First-principles data

orthorhombic tin germanide (SnGe7) (Pmm2, no. 25) by DFT (PBE) (remark: without LO-TO splitting) -> top zone-centre optical mode 262 cm-1; vs experimental value: Ge0.875Sn0.125 (alloy, diamond cubic, biaxially strained, Fd-3m): highest zone-centre phonon = 291.1 cm⁻¹ (film, 300 K, Raman spectroscopy)
tetragonal lead titanium niobium oxide (PbTi2NbO6) (P4/mmm, no. 123) by DFT (r2SCAN) -> electronic DOS in a window of about ±0.2 eV centered on the Fermi energy 0.315 states/eV per atom, spin polarisation in the vicinity of the Fermi level 69.31 %, maximum local spin moment 1.692 μB
tetragonal hafnium titanium carbide (HfTiC2) (P4/mmm, no. 123) by PET-OMAD-S (machine-learned potential) -> elastic modulus C44 131.4 GPa, ν_VRH 0.235, polycrystalline P-wave velocity 7.041 km s⁻¹, polycrystalline shear wave velocity 4.144 km s⁻¹, Θ_D (elastic) 611.6 K
hexagonal iron tungsten nitride (FeWN2) (P-6m2, no. 187) by SevenNet-l3i5 (machine-learned potential) -> formation enthalpy -0.28 eV per atom
trigonal magnesium tin nitride (P3m1, no. 156), biaxial ε_∥ = -3%, (0001) plane by r²SCAN+D3(BJ) -> mean atomic volume 13.3 Å^3/atom
orthorhombic cesium sodium chloride (CsNaCl2) (Cmcm, no. 63) by DFT (LDA) -> electron effective mass m* 0.39 m_e
MoO3 (Pna21) by RPBE -> calculated E_g 1.37 eV; vs experimental value: MoO3 (orthorhombic alpha-MoO3, Pnma): band gap = 3.2 eV
orthorhombic rubidium platinum sulfide (Rb2PtS2) (Immm, no. 71), biaxial ε_∥ = +3%, (001) plane by HSE06@PBE -> calculated E_g (direct) 2.688 eV
hexagonal tungsten molybdenum telluride (W3MoTe8) (P-6m2, no. 187) by rVV10 -> mean atomic volume 26.6 Å^3/atom
rhombohedral CdHgSTe (R3m, no. 160), biaxial ε_∥ = +1.5%, (0001) plane by DFT (PBE) -> out-of-plane strain normal to (0001) -1.158 %
monoclinic Sn2GeSi3N8 (Pm, no. 6), biaxial ε_∥ = +0.75%, (001) plane by revPBE+D3(BJ) (remark: doubtful) -> hole effective mass m_h* harmonically averaged over directions 3.168 m_e
cubic BaCaYBiO6 (F-43m, no. 216), lattice fixed to that of BaCaYSbO6 by DFT (PBE) -> nearest-neighbor distance averaged over all atoms 2.245 Å, mean distance d_avg of the 6 nearest atoms from the Bi site 2.053 Å